evGW0@r2SCAN run on C4H11NO2S (space group Pmn2_1), +2.25% [100]/[001] shear strain finished: computed Eg^dir = 9.836 eV
DFT-PBEsol run on Al3Ga2N5 (space group I-4m2) finished: computed Eg^dir = 2.878 eV [experiment: Al3Ga2N5 (alloy, P63mc): band gap = 5.0 eV (film, 10 K, band-edge photoluminescence peak)]
DFT-PBEsol run on NbO7Pb2Ta (space group Amm2) (remark: doubtful: two programs disagree under PBEsol) finished: computed Eg^dir = 2.267 eV
optB88-vdW run on BaSe3Ti (space group P3m1), +3% [0001]/[11-20] shear strain finished: computed Eg^dir = 0.609 eV [experiment: unstrained BaSe3Ti (P31c): band gap = 0.2 eV (lowest absorption edge in polarised infrared transmission)]